DFT results

| crystal | symmetry | case | method | remark | result | experimental value |
|---|---|---|---|---|---|---|
| Hg5Se2Te3 | C2 | +3% biaxial strain parallel to (001) | DFT (LDA) | - | strain energy per atom 7.965 meV atom⁻¹; mean in-plane stress σ_∥ (positive = tensile) 1.448 GPa | - |
| alpha-quartz SiO2 | P3221 | - | WC | - | atomic volume 13.0 Å³/atom | volume 12.56 Å³/atom (diffraction) |
| In4Ga2Se5S | - | nanosheet, ε_biax = -1.5% in plane | MACE-MPA-0 (machine-learned potential) | - | strain energy per atom 3.944 meV atom⁻¹; mean in-plane stress (σ_xx + σ_yy)/2 (negative in compression) -1.274 N/m | - |
| K2HF | P4/mmm | +1% biaxial strain parallel to (110) | DFT-PBEsol | - | m_e* 0.73 mₑ | - |
| Ga2SeTe2 | - | sheet | DFT (r2SCAN) | doubtful | work function Φ 5.53 eV | - |
| Gd2Ag2Pb | P4/mbm | - | PBE+U | - | atomic volume 25.6 Å³/atom | - |
| HfSeTe | - | nanosheet | DFT (r2SCAN) | - | average two-dimensional elastic modulus E_2D 61.68 N/m | - |
| tantalum digermanide (TaGe2) | Fddd | - | PET-OMAD-S (machine-learned potential) | - | atomic volume 15.8 Å³/atom | TaGe2 (P6222): volume 15.79 Å³/atom (diffraction) |
| TaNbC2 | P4/mmm | - | TPSS | - | density of states within about 0.2 eV of the Fermi energy 0.333 states/eV per atom | - |
| Sc6HgAlC2 | P4/mmm | -2.25% biaxial strain parallel to (001) | SCAN | - | density of states within about 0.2 eV of the Fermi energy 0.506 states/eV per atom | - |
| W2GeSi | P-6m2 | - | PET-MAD-S 1.6 (machine-learned potential) | - | atomic volume 15.4 Å³/atom | - |
| Ge3Si3N8 | Imm2 | +1% biaxial strain parallel to (001) | HSE06@PBE | - | calculated energy band gap 3.23 eV | - |
| MoSSe | - | nanosheet, ε_biax = +2% in plane | HSE06@PBE | doubtful | electron affinity χ 4.39 eV | - |
| Al2AsSb | P-4m2 | - | LDA (VWN) | - | m_e* 0.11 mₑ | - |
| beta-dimagnesium silicide | - | - | PBE+D3(BJ) | - | atomic volume 20.5 Å³/atom | volume 21.34 Å³/atom (diffraction) |
| Pd3Ag3Sn2 | Pmm2 | - | PET-OMat-S (machine-learned potential) | - | Hill shear modulus 26.25 GPa; Young's modulus E in the Hill approximation 72.82 GPa | - |
| monoclinic zirconium(IV) oxide | - | under uniaxial strain of +2% in the [001] direction | DFT (LDA) | - | atomic volume 11.5 Å³/atom | unstrained ZrO2 (P21/c): volume 11.88 Å³/atom (diffraction) |
| TiHf2C2N | I4mm | - | DFT-PBEsol | - | ΔH_f -1.33 eV/atom | - |
| CaCdPt5Zn5 | P3m1 | - | MACE-MPA-0 (machine-learned potential) | - | atomic volume 17.9 Å³/atom | - |
| VNbSe4 | Cmmm | +2% biaxial strain parallel to (001) | DFT (LDA) | - | total magnetic moment per atom 0.00 μB per atom | - |
| 2H-gold | - | - | DFT (r2SCAN) | - | density of states within about 0.2 eV of the Fermi energy 0.281 states/eV per atom; avg. Fermi velocity v_F 13.95 10⁵ m/s | - |
| hafnium zirconate (HfZrO4) | P-4m2 | +2% biaxial strain parallel to (001) | WC | - | calculated energy band gap 3.74 eV | - |
| cubic perovskite SrNbO3 | Pm-3m | -2.4% biaxial strain in the (001) plane | SCAN | doubtful: the k-mesh, or the interpolation on it, may be too coarse | DOS at the Fermi level 0.237 states/eV per atom | - |
| RhP4 | Immm | - | DFT (LDA) | - | atomic volume 14.6 Å³/atom | - |